WC predicts that KGeSb [P3m1] has a K0 of 29 GPa. r2SCAN+SOC predicts that InGa4P5 [R3m] has an electron effective mass m* of 0.21 m0. WC predicts that Rb4PdPtSe4 [C2/m] has an electron effective mass m* of 0.63 m0. DFT-LDA gives rhombohedral antimony (+2.25% [1-100]/[0001] shear strain) (remark: without LO-TO splitting) a highest Γ-point phonon frequency of 147 cm^-1. In experiments on unstrained Sb (rhombohedral beta-phase (grey arsenic type), R-3m), the highest zone-centre phonon is 149.2 cm⁻¹ (Raman spectroscopy). r2SCAN meta-GGA gives rhombohedral aluminium carbide (uniaxial strain ∥ [11-20]: +1.2%) an average volume per atom of 11.5 Å^3/atom. Experimentally, unstrained Al4C3 (R-3m) has a volume of 11.42 Å³/atom (diffraction). DFT (PBEsol) predicts that ordered Mg0.2Cd0.8Se [I-4] has a mh* (harmonic average over directions) of 0.223 m0, a G_Hill of 15.24 GPa, a modulus of elasticity (Hill average) of 41.57 GPa, a C11 of 67.35 GPa and a C12 of 40.29 GPa. HSE06+D3(BJ) predicts that Bi4CaO8Sr [Cm] has an electron effective mass m* of 0.42 m0. HSE06 hybrid DFT predicts that C4HgN4S4Zn [I-4] (remark: doubtful: it includes the strain energy of another functional's geometry) has a formation energy of 0.11 eV atom⁻¹. HSE06 hybrid DFT predicts that C2VW [R-3m] (constrained to the WTiC2 lattice) has an average DOS within approximately ±0.2 eV of the Fermi level of 0.446 states/eV per atom and a mean Fermi speed of 6.947 10⁵ m/s. r2SCAN meta-GGA gives BeZn4Se2Te3 [Cm] a computed minimum vertical band gap of 1.707 eV. DFT-LDA predicts that BeCdGe2P4 [I-4] has a formation energy of -0.16 eV atom⁻¹. HSE06 hybrid DFT predicts that Ag2La2SiZn [P3m1] (constrained to the La2Ag2SiSn lattice) has an average DOS within approximately ±0.2 eV of the Fermi level of 0.778 states/eV per atom. r2SCAN meta-GGA gives CuInSr [C2/m] (constrained to the SrAgIn lattice) a λe-ph of 0.619 and an electron MFP at room temperature of 4.630 nm. PBEsol on HSE06 bands+SOC predicts that zinc silicon nitride (ZnSiN2) [R-3m] (uniaxial strain ∥ [0001]: +0.5%) has a 300 K electron mobility averaged over x, y and z of 125.7 cm2/V·s, an electron mobility μe in the loading direction at room temperature of 135.6 cm2/V·s and an electron mobility μe at room temperature averaged over directions normal to the stress axis of 120.7 cm2/V·s. PET-OMat-S (machine-learned potential) gives CaIrLaNi [Amm2] a wavenumber of the lowest-lying optical phonon at the Brillouin zone centre (negative if imaginary) of 80.12 cm^-1. r2SCAN meta-GGA predicts that ordered GaP0.6Sb0.4 [I-4m2] (remark: without LO-TO splitting) has a highest Γ-point phonon frequency of 354 cm^-1. PET-MAD-S 1.6 (machine-learned potential) predicts that BaAlSiF [P4/nmm] has a K0 of 52 GPa. r2SCAN+D3(BJ) predicts that ordered Sn0.5Si0.5Se2 [P-1] has a max. Γ phonon freq. (computed cell) of 385.0 cm^-1. HSE12s predicts that N2NbV [Imm2] (uniaxial strain ∥ [001]: -1.2%) has an average DOS within approximately ±0.2 eV of the Fermi level of 0.046 states/eV per atom. DFT (PBEsol) gives C3Mo3Ti2W [P3m1] (remark: without LO-TO splitting) a highest Γ-point phonon frequency of 679 cm^-1. HSE06 hybrid DFT predicts that MnPbPd2 [Fm-3m] ((001)-plane biaxial strain: +1.2%) has an average DOS within approximately ±0.2 eV of the Fermi level of 0.344 states/eV per atom, a DOS spin polarization near EF of -1.66 %, a largest on-site spin moment of 4.571 μ_B, an energy relative to the unstrained structure of 1.274 meV per atom and an average in-plane stress (σxx + σyy)/2 (tensile > 0) of 0.930 GPa. r2SCAN+D3(BJ) gives Br6Li2Th [P-31m] (remark: doubtful) an electron effective mass m* of 8.13 m0. r2SCAN+D3(BJ) gives TaNbCTe2 [C2/m] a crystal density of 9.001 g/cm3, an average nearest-neighbour interatomic distance of 2.475 Å, an a of 19.91 Å, a b-axis length of 3.410 Å, a unit cell dimension c of 5.911 Å and a cell angle beta (conventional cell) of 95.66 degrees. HSE06 hybrid DFT gives NiPRh [P4/nmm] (remark: doubtful: it includes the strain energy of another functional's geometry) a formation energy of -0.84 eV atom⁻¹.